cuprite Cu2O, point defect H_i×, in the oxygen-rich limit, using a cell of 24 atoms; MACE-MPA-0 (machine-learned potential); formation energy: 0.54 eV
CuPt-ordered Ga2PAs(11-20) surface, 6.0-Å-thick slab; DFT (LDA); calculated band gap: 0.00 eV [expt.: bulk Ga2PAs (alloy, F-43m): band gap = 2.0 eV (300 K)]
GaAlN2(11-20) surface (space group P3m1), 7.9-Å-thick slab; DFT-PBE; electron affinity: 3.64 eV
Hf5Zr (space group P-6m2); vdW-DF-cx; density of states within about 0.2 eV of the Fermi level: 0.807 states/eV per atom
TiSiC2 (space group P3m1), point defect Ti_Si×, 36 atoms per supercell; DFT-PBEsol; mean outward shift of the defect site's first shell of neighbours: 0.095 Å; largest shift of a host atom: 0.168 Å
In6Ga2PAs7 (space group Pm), Zn substituting for Ga (next to 3 As and 1 P), 1 in 4; DFT (r2SCAN); calculated widest gap near the Fermi level: 0.354 eV; calculated gap between filled and empty levels: 0.000 eV
In2Ga2S2TeSe (space group P31m); PET-OMat-S+D3(BJ) (machine-learned potential); shear modulus (Hill average): 14.29 GPa; Young's modulus (Hill average): 36.60 GPa; highest zone-centre vibration of the computed cell: 304.8 cm⁻¹; energy of mixing from InGaSSe and InGaSTe in the P-6m2 structure: -0.638 meV/atom
Ga2Al4PAs5 (space group P3m1); DFT-PBEsol; lattice constant a: 3.977 Å; lattice constant c: 19.63 Å